AlTi3Ni4 in Im-3m by MACE-MPA-0 (machine-learned potential) => lowest zone-center optical phonon frequency (negative if imaginary) -65.27 cm⁻¹
Sr2FeTaO6 in P4/mmm, +1.6% uniaxial strain along [100] by DFT-r2SCAN => volume 12.8 A^3/atom [expt.: unstrained Sr2FeTaO6 (P21/c): volume 12.57 Å³/atom (diffraction)]